Computed values

Experiment gives Li2VSiO5 (P4/nmm) an ordered moment of 0.55 μB (powder, for V, 1.5 K, polarised neutron diffraction). With DFT-PBE, we obtain for natisite-type lithium vanadyl silicate a largest atomic moment of 0.66 μB, a magnetisation of 0.00 T and a lead of parallel spins over the best other order of -2 meV per magnetic atom.